RPBE+D3 gives β-Li₃N a volume of 8.4 Å³ per atom. Measurements on Li3N (P6/mmm) find a volume of 11.36 Å³/atom (diffraction).

PBE gives AgO₂ (Fd3̄m) a volume of 15.8 Å³ per atom.

PET-OMat-S (machine-learned potential) gives ZnSnO₃ (C2/m) a volume of 12.8 Å³ per atom.

PBE gives MoVAs₃ (C2/m) a volume of 17.0 Å³ per atom.

EAM (force field) gives WMo (Pmmm) (-4.5% biaxial strain in the (100) plane) a volume of 15.1 Å³ per atom.

r2SCAN predicts that CsSnBrI2 perovskite (P4/mmm) (+1.5% biaxial strain in the (001) plane) has a volume of 46.8 Å³ per atom.

PBE predicts that Sr3HfRuO7 (I4mm) (+0.8% biaxial strain in the (001) plane) has a volume of 14.4 Å³ per atom.

r2SCAN gives ordered Sc₀.₂₅In₀.₂₅Al₀.₅N (P3m1) (under an applied pressure of 1.5 GPa) a volume of 12.5 Å³ per atom.

PBE predicts that CuGaO₂ (R3m) (under an applied pressure of 6 GPa) has a volume of 11.9 Å³ per atom. As measured, CuGaO2 (R-3m) at ambient pressure has a volume of 11.32 Å³/atom (diffraction).

PET-OMAD-S+D3(BJ) (machine-learned potential) gives Bi₃AlO₆ (R3) (biaxially strained by -3% in the (0001) plane) a volume of 13.4 Å³ per atom.

optB88-vdW gives herzenbergite (SnS) a volume of 25.9 Å³ per atom. Measurements on it find a volume of 24.54 Å³/atom (diffraction).

PBE predicts that zinc-blende CuCl (F-43m) has a volume of 19.9 Å³ per atom. Measurements on CuCl (F-43m) find a volume of 19.90 Å³/atom (diffraction).

PBEsol predicts that ordered Ba₀.₅Sr₀.₅ZrO₃ (Amm2) has a volume of 14.4 Å³ per atom.

PBE predicts that In₂GaAs₃ (P3m1) has a volume of 27.7 Å³ per atom.

PBE gives FeNi₃Si₂ (P3̄m1) (under an applied pressure of 6 GPa) a volume of 10.6 Å³ per atom.

EAM (force field) predicts that CoNi₄Cu₅ (P6̄m2) has a volume of 11.5 Å³ per atom.

GFN1-xTB (tight binding) gives ordered Sn₀.₅Si₂.₅Ge₂C (Cm) (uniaxial [100] strain of +2.4%) a volume of 19.1 Å³ per atom.

MACE-MPA-0 (machine-learned potential) predicts that Co₂NiSi₆ (P3̄m1) (uniaxial [0001] strain of +2.4%) has a volume of 13.2 Å³ per atom.

r2SCAN predicts that hexagonal Ni2In (P63/mmc) (at 8 GPa) has a volume of 13.0 Å³ per atom. As measured, Ni2In (P63/mmc) at ambient pressure has a volume of 12.97 Å³/atom (diffraction).

PBE+U gives AgVF₄ (C2/c) a volume of 15.5 Å³ per atom.

PET-OMAD-S (machine-learned potential) gives ordered Hf₀.₅Zr₀.₅O₂ (Pc) (under an applied pressure of 3 GPa) a volume of 11.2 Å³ per atom.

PBE gives Nb₂Se₃ (P2₁/m) (uniaxial [100] strain of -2.4%) a volume of 20.3 Å³ per atom. Measurements on unstrained Nb2Se3 (P21/m) find a volume of 20.02 Å³/atom (diffraction).

PET-OMat-S (machine-learned potential) predicts that Ge5Si3 (P3m1) has a volume of 22.4 Å³ per atom.

LDA gives α-CaGe₂ a volume of 22.3 Å³ per atom.

PET-MAD-S 1.6 (machine-learned potential) predicts that GeSiN₂O (Cm) (uniaxial [100] strain of -0.5%) has a volume of 12.7 Å³ per atom.

PET-MAD-S 1.6 (machine-learned potential) predicts that SnGe2N4 (R3m) (+0.8% biaxial strain in the (0001) plane) has a volume of 11.2 Å³ per atom.

r2SCAN predicts that Rb₂PbGeO₄ (C2) has a volume of 21.4 Å³ per atom.

r2SCAN gives ZrGeSiN₄ (Cm) a volume of 11.1 Å³ per atom.

PBE+D3(BJ) predicts that SrPbAsBr (Pmm2) (under an applied pressure of 1.5 GPa) has a volume of 39.8 Å³ per atom.

PBEsol predicts that TaGe₂Sb (R3m) has a volume of 20.2 Å³ per atom.

PBE+U predicts that Co₂Zn₂Ta₂O₉ (P3̄c1) has a volume of 11.3 Å³ per atom.

PBE+D3(BJ) gives W4SSe7 (Pm) (-1% biaxial strain in the (001) plane) a volume of 19.3 Å³ per atom.